| formula | symmetry | theory | remark | result | observed |
|---|---|---|---|---|---|
| CeSi | #62 | optB86b-vdW | - | magnetic moment 0.40 μB/atom | saturation moment per atom 0.875 μB (orthorhombic FeB-type, single crystal) |
| rutile MnF2 | P42/mnm | PBEsol+U | on the crystal relaxed again in that, with a U of 3.9 eV on Mn | static dielectric constant 7.8 | - |
| CoP3 skutterudite | - | RPBE | - | bulk modulus 141 GPa | bulk modulus 152 GPa (skutterudite) |
| Nb3Br8 | R-3m | HSE06+D3 | - | theoretical least direct gap 1.21 eV | optical gap 0.37 eV (layer-dimerized low-temperature phase, single crystal, FTIR transmission spectroscopy) |
| galenobismutite (PbBi2S4) | - | r²SCAN | - | elastic constant C44 31.4 GPa; elastic constant C66 12.1 GPa | - |
| alamosite (PbSiO3) | - | MS2 | - | formation energy -2.17 eV/atom | formation enthalpy -273.83 kcal/mol, or -2.3749 eV/atom (alamosite) |
| Zr5Pb3 | #193 | HSE | - | lattice constant a 8.570 Å; lattice constant c 5.849 Å | a = 8.529, c = 5.864 Å (D8_8) |
| BaSO4 | #62 | GGA-PBEsol | - | electronic permittivity 2.93 | - |
| K2SO4 | #62 | LDA | - | elastic constant C33 72.5 GPa; elastic constant C44 13.5 GPa; elastic constant C66 23.2 GPa | - |
| CaMg2Bi2 | #164 | r²SCAN | - | formation energy -0.70 eV/atom | - |
| ZrI3 | #59 | PET-MAD (a learned potential that was trained on r²SCAN), at its own relaxed structure and not DFT's | - | volume 40.6 Å³/atom | ZrI3 (P63/mcm): volume 37.78 Å³/atom (diffraction) |
| H3PO4 | #14 | vdW-DF-cx | - | formation energy -1.54 eV/atom | formation enthalpy -1279 kJ/mol (monoclinic) |